Relaxed structures from a DFT study of AlSb (F-43m) with Cd on 6.25% of the Al sites (1.1×10²¹ cm⁻³); periodic array of neutral dopants, at the undoped r2SCAN+rVV10 lattice

They can include metastable forms, forms that only their symmetry keeps from distorting, and reference structures, such as a clean host or a free molecule. Many lattices were held, and may come from another functional.

A doped cell (Al15CdSb16), relaxed in r2SCAN on the undoped crystal's lattice:
{"group": "I-43m", "cell": {"a": 12.316}, "sites": [["Al", "6b", 0, 0, 0.5], ["Al", "24g", 0.0014, 0.251, 0.251], ["Cd", "2a", 0, 0, 0], ["Sb", "8c", 0.1294, 0.1294, 0.1294], ["Sb", "24g", 0.1239, 0.1239, 0.6258]]}
